We ran vdW-DF-cx on CsCl-type TaMo (remark: without LO-TO splitting) and found that its highest phonon wavenumber at q = 0 (without LO–TO splitting) is 226 cm⁻¹.
We ran MACE-MPA-0 (machine-learned potential) on AlIn3O6 [R3] (remark: without LO-TO splitting) and found that its highest phonon wavenumber at q = 0 (without LO–TO splitting) is 607 cm⁻¹.
We ran DFT (PBE) on Li3AuI4 [I4/mmm] (remark: without LO-TO splitting) and found that its highest phonon wavenumber at q = 0 (without LO–TO splitting) is 176 cm⁻¹.
When MnNiH4 [Cmmm] is calculated with DFT (PBE) (remark: without LO-TO splitting), the highest phonon wavenumber at q = 0 (without LO–TO splitting) is 1514 cm⁻¹.
We ran DFT (PBE) on a two-dimensional structure of HfS2 (biaxial strain ε∥ = +0.75%) (remark: without LO-TO splitting) and found that its highest phonon wavenumber at q = 0 (without LO–TO splitting) is 312 cm⁻¹.
When hydrophilite (CaCl2) is calculated with WC (remark: without LO-TO splitting), the highest phonon wavenumber at q = 0 (without LO–TO splitting) is 246 cm⁻¹.
When AgO4I [I-42m] (+1% biaxial strain parallel to (001), zero out-of-plane strain) is calculated with vdW-DF-C09 (remark: without LO-TO splitting), the highest phonon wavenumber at q = 0 (without LO–TO splitting) is 659 cm⁻¹.
When 1T-HfSe2 [P-3m1] ((0001) plane strained biaxially by -0.5%) is calculated with vdW-DF2 (remark: without LO-TO splitting), the highest phonon wavenumber at q = 0 (without LO–TO splitting) is 199 cm⁻¹.
When Sc2InN3 [P-3m1] ((10-10) plane strained biaxially by -1%) is calculated with r2SCAN meta-GGA (remark: without LO-TO splitting), the highest phonon wavenumber at q = 0 (without LO–TO splitting) is 659 cm⁻¹.
When Cs2Pb2Cl3Br3 [Cm] is calculated with DFT-LDA (remark: without LO-TO splitting), the highest phonon wavenumber at q = 0 (without LO–TO splitting) is 225 cm⁻¹.
We ran SevenNet-0 (machine-learned potential) on PbZrO3 [Amm2] (remark: without LO-TO splitting) and found that its highest phonon wavenumber at q = 0 (without LO–TO splitting) is 518 cm⁻¹.
When rutile-type NiF2 ((001) plane strained biaxially by +2%) is calculated with DFT-LDA (remark: doubtful; without LO-TO splitting), the highest phonon wavenumber at q = 0 (without LO–TO splitting) is 430 cm⁻¹.
When SnSiO4 [Imm2] is calculated with rigid-ion Morse (force field) (remark: without LO-TO splitting), the highest phonon wavenumber at q = 0 (without LO–TO splitting) is 1025 cm⁻¹.
When BAlN2 [Pmn2_1] is calculated with SevenNet-l3i5 (machine-learned potential) (remark: without LO-TO splitting), the highest phonon wavenumber at q = 0 (without LO–TO splitting) is 960 cm⁻¹.
We ran MACE-MPA-0+D3(BJ) (machine-learned potential) on Na2MgSn [P6_3/mmc] (+2% [0001] uniaxial strain, lateral dimensions fixed) (remark: without LO-TO splitting) and found that its highest phonon wavenumber at q = 0 (without LO–TO splitting) is 232 cm⁻¹.
We ran SevenNet-0 (machine-learned potential) on InGa5Sb6 [R3] (remark: without LO-TO splitting) and found that its highest phonon wavenumber at q = 0 (without LO–TO splitting) is 180 cm⁻¹.
When Ga3AlAs4 [P3m1] (-1.5% strain applied along the [0001] axis) is calculated with GFN1-xTB (tight binding) (remark: without LO-TO splitting), the highest phonon wavenumber at q = 0 (without LO–TO splitting) is 339 cm⁻¹.
When LiBiO2 [P4mm] is calculated with PBE+D3(BJ) (remark: without LO-TO splitting), the highest phonon wavenumber at q = 0 (without LO–TO splitting) is 476 cm⁻¹.
When MgZnCl4 [C2/m] (+1.6% biaxial strain in the (100) plane, other dimensions held) is calculated with MACE-MPA-0+D3(BJ) (machine-learned potential) (remark: without LO-TO splitting), the highest phonon wavenumber at q = 0 (without LO–TO splitting) is 293 cm⁻¹.
When TiMo [Cmmm] (+1% strain applied along the [001] axis) is calculated with EAM (force field) (remark: doubtful: it relaxed to a cell whose proportions differ from the given one's by over 8%; without LO-TO splitting), the highest phonon wavenumber at q = 0 (without LO–TO splitting) is 285 cm⁻¹.
We ran DFT-LDA on InGaAsSb [P3m1] (+3% shear strain between [0001] and [1-100]) (remark: without LO-TO splitting) and found that its highest phonon wavenumber at q = 0 (without LO–TO splitting) is 246 cm⁻¹.
When CuPt-ordered InGaAs2 [R3m] ((0001) plane strained biaxially by -1.5%) is calculated with DFT (PBEsol) (remark: without LO-TO splitting), the highest phonon wavenumber at q = 0 (without LO–TO splitting) is 254 cm⁻¹.
We ran PBE+D3(BJ) on PtS2 [P-3m1] (remark: without LO-TO splitting) and found that its highest phonon wavenumber at q = 0 (without LO–TO splitting) is 332 cm⁻¹. Experimentally, PtS2 (P-3m1) has a highest zone-centre phonon of 343 cm⁻¹ (film, Raman).
We ran PET-OMAD-S (machine-learned potential) on Ca4BiAs [I4mm] (at 0.5 GPa) (remark: without LO-TO splitting) and found that its highest phonon wavenumber at q = 0 (without LO–TO splitting) is 230 cm⁻¹.